DFT results

Na2MgPbO4 (I-4m2), under 3 GPa pressure
functional: MACE-MPA-0 (machine-learned potential)
stiffness matrix element C44: 62.71 GPa

Al2CS (P3m1)
functional: PET-OMat-S (machine-learned potential)
stiffness matrix element C44: 38.60 GPa
ν (Hill average): 0.233
polycrystalline P-wave velocity: 8.039 km/s
S-wave velocity of the polycrystalline material: 4.746 km/s
elastic-constant Debye temperature TD: 625.2 K

InGa3Sb3As (P3m1)
functional: r2SCAN meta-GGA
stiffness matrix element C44: 25.35 GPa
ν (Hill average): 0.261
Vickers hardness predicted by an empirical model: 4.585 GPa
polycrystalline P-wave velocity: 4.124 km/s
S-wave velocity of the polycrystalline material: 2.345 km/s
elastic-constant Debye temperature TD: 253.4 K

Y2PN (P4/mmm)
functional: DFT (PBE)
stiffness matrix element C44: 68.12 GPa
ν (Hill average): 0.202
polycrystalline P-wave velocity: 6.571 km/s
S-wave velocity of the polycrystalline material: 4.016 km/s
elastic-constant Debye temperature TD: 494.8 K

WVGeSi3 (P4mm)
functional: SevenNet-l3i5 (machine-learned potential)
stiffness matrix element C44: 112.0 GPa

HfZrMoN3 (P3m1)
functional: SevenNet-0 (machine-learned potential)
stiffness matrix element C44: 10.82 GPa
ν (Hill average): 0.468
polycrystalline P-wave velocity: 4.796 km/s
S-wave velocity of the polycrystalline material: 1.178 km/s
elastic-constant Debye temperature TD: 178.0 K

Ga7P4As3 (R3)
functional: PET-MAD-S 1.6 (machine-learned potential)
stiffness matrix element C44: 40.32 GPa
ν (Hill average): 0.237
Vickers hardness predicted by an empirical model: 6.789 GPa
polycrystalline P-wave velocity: 5.292 km/s
S-wave velocity of the polycrystalline material: 3.106 km/s
elastic-constant Debye temperature TD: 369.8 K

Mg2CdZnS4 (P3m1)
functional: PET-OMAD-S+D3(BJ) (machine-learned potential)
stiffness matrix element C44: 14.91 GPa
ν (Hill average): 0.371
polycrystalline P-wave velocity: 5.107 km/s
S-wave velocity of the polycrystalline material: 2.309 km/s
elastic-constant Debye temperature TD: 278.5 K

FeCo2Si6 (P-3m1)
functional: SevenNet-l3i5 (machine-learned potential)
stiffness matrix element C44: 21.35 GPa
ν (Hill average): 0.439
polycrystalline P-wave velocity: 6.605 km/s
S-wave velocity of the polycrystalline material: 2.182 km/s
elastic-constant Debye temperature TD: 315.2 K

AlN (P-6m2)
functional: r²SCAN+rVV10
stiffness matrix element C44: 37.63 GPa
ν (Hill average): 0.285
measured: AlN (P63mc): Poisson's ratio = 0.25 (ceramic, 298 K)

ZnGeN2 (R3m)
functional: PET-OMat-S+D3(BJ) (machine-learned potential)
stiffness matrix element C44: 69.22 GPa

Be3CdS2Te2 (R3m)
functional: MACE-MPA-0 (machine-learned potential)
stiffness matrix element C44: 24.30 GPa

WNbCo6 (P-6m2)
functional: PET-OMat-S (machine-learned potential)
stiffness matrix element C44: 108.9 GPa

ScAsO4 (I-4)
functional: SevenNet-l3i5 (machine-learned potential)
stiffness matrix element C44: 12.71 GPa
ν (Hill average): 0.253
polycrystalline P-wave velocity: 4.129 km/s
S-wave velocity of the polycrystalline material: 2.376 km/s
elastic-constant Debye temperature TD: 271.3 K

Al5Sb3Bi2 (R3m)
functional: PET-OMat-S (machine-learned potential)
stiffness matrix element C44: 22.89 GPa

trigonal Te
functional: PET-OMat-S (machine-learned potential)
stiffness matrix element C44: 23.64 GPa
ν (Hill average): 0.301
polycrystalline P-wave velocity: 2.570 km/s
S-wave velocity of the polycrystalline material: 1.371 km/s
elastic-constant Debye temperature TD: 139.2 K
measured: C44 = 31.8 GPa (single crystal), Poisson's ratio = 0.33 (hexagonal), longitudinal speed of sound = 2610 m/s, transverse speed of sound = 1.41 km/s (polycrystal, 98% dense, ultrasonic pulse-echo), Debye temperature = 153 K (low-temperature value)

Ti3CN2 (P-3m1)
functional: GFN1-xTB (tight binding)
stiffness matrix element C44: 107.3 GPa
ν (Hill average): 0.300
polycrystalline P-wave velocity: 8.559 km/s
S-wave velocity of the polycrystalline material: 4.572 km/s
elastic-constant Debye temperature TD: 719.7 K

Fe3Mn6GeSi2 (P-3m1)
functional: MACE-MPA-0 (machine-learned potential)
stiffness matrix element C44: 62.18 GPa

Fe2BiAsO6 (R3)
functional: PET-OMat-S (machine-learned potential)
stiffness matrix element C44: 12.24 GPa

Ge3Sn (P-4m2)
functional: DFT (PBE)
stiffness matrix element C44: 42.39 GPa
ν (Hill average): 0.229
Vickers hardness predicted by an empirical model: 5.197 GPa
polycrystalline P-wave velocity: 4.340 km/s
S-wave velocity of the polycrystalline material: 2.573 km/s
elastic-constant Debye temperature TD: 283.2 K

MgSnN2 (P3m1)
functional: PET-MAD-S 1.6 (machine-learned potential)
stiffness matrix element C44: 55.54 GPa

Ti3Ta2Rh4Cu (P4mm)
functional: MACE-MPA-0 (machine-learned potential)
stiffness matrix element C44: 70.56 GPa
ν (Hill average): 0.361
polycrystalline P-wave velocity: 5.034 km/s
S-wave velocity of the polycrystalline material: 2.345 km/s
elastic-constant Debye temperature TD: 317.6 K

YPd3Ge (P4mm)
functional: PET-MAD-S 1.6 (machine-learned potential)
stiffness matrix element C44: 33.96 GPa

Na2AgInP2 (P-4m2)
functional: DFT (PBE)
remark: doubtful
stiffness matrix element C44: 13.80 GPa
ν (Hill average): 0.346
polycrystalline P-wave velocity: 3.808 km/s
S-wave velocity of the polycrystalline material: 1.847 km/s
elastic-constant Debye temperature TD: 221.1 K

beta-Ge3N4 (P63/m)
functional: SevenNet-l3i5 (machine-learned potential)
stiffness matrix element C44: 62.03 GPa

Ga2ScAlO6 (R3)
functional: SevenNet-0 (machine-learned potential)
stiffness matrix element C44: 72.67 GPa
ν (Hill average): 0.316
polycrystalline P-wave velocity: 7.776 km/s
S-wave velocity of the polycrystalline material: 4.037 km/s
elastic-constant Debye temperature TD: 621.1 K

Pb2LaIrO6 (R-3)
functional: MACE-MPA-0 (machine-learned potential)
stiffness matrix element C44: 34.11 GPa
ν (Hill average): 0.356
polycrystalline P-wave velocity: 3.556 km/s
S-wave velocity of the polycrystalline material: 1.682 km/s
elastic-constant Debye temperature TD: 225.9 K

RhCo3Si4 (R3)
functional: MACE-MPA-0 (machine-learned potential)
stiffness matrix element C44: 118.0 GPa
ν (Hill average): 0.291
polycrystalline P-wave velocity: 7.468 km/s
S-wave velocity of the polycrystalline material: 4.057 km/s
elastic-constant Debye temperature TD: 597.9 K

Sn6C5Ge (R3)
functional: PET-MAD-S 1.6 (machine-learned potential)
stiffness matrix element C44: 52.56 GPa
ν (Hill average): 0.251
Vickers hardness predicted by an empirical model: 9.858 GPa
polycrystalline P-wave velocity: 5.467 km/s
S-wave velocity of the polycrystalline material: 3.153 km/s
elastic-constant Debye temperature TD: 399.1 K

InGaBi2 (R-3m)
functional: PET-MAD-S 1.6 (machine-learned potential)
stiffness matrix element C44: 29.07 GPa
ν (Hill average): 0.341
polycrystalline P-wave velocity: 2.754 km/s
S-wave velocity of the polycrystalline material: 1.354 km/s
elastic-constant Debye temperature TD: 148.4 K

Al6P5As (P3m1)
functional: GFN1-xTB (tight binding)
stiffness matrix element C44: 29.34 GPa

Ga4TeSe2S (P3m1)
functional: MACE-MPA-0+D3(BJ) (machine-learned potential)
stiffness matrix element C44: 12.10 GPa
ν (Hill average): 0.262